Calculated properties

- HgF2 (Fm-3m), at 2.5 GPa: SevenNet-l3i5+D3(BJ) (machine-learned potential) average volume per atom 14 Å3/atom; vs experimental value: HgF2 (Fm-3m) at ambient pressure: volume 14.17 Å³/atom (diffraction)
- IrRuLi$_{4}$O$_{6}$ (C2, #5): DFT-PBE average volume per atom 9 Å3/atom
- PdAuAgIn (F-43m): MACE-MPA-0 (machine-learned potential) average volume per atom 18 Å3/atom
- InYN$_{2}$ (R$\bar{3}$m, #166): rev-vdW-DF2 average volume per atom 14 Å3/atom
- Sc2GaAlO6 (Cm), +1.2% biaxial strain in the (100) plane: DFT-PBEsol average volume per atom 11 Å3/atom
- Ti$_{2}$LaNaO$_{6}$ (I$\bar{4}$2m, #121): DFT (r2SCAN) average volume per atom 12 Å3/atom
- TiW$_{2}$HfSi$_{4}$ (Pm, #6), (001) biaxial strain, ε = -1%: SevenNet-0 (machine-learned potential) average volume per atom 15 Å3/atom
- NiCo$_{5}$Fe$_{2}$ (P4/mmm, #123), [001] axis strained uniaxially by -1%: PET-OMat-S (machine-learned potential) average volume per atom 11 Å3/atom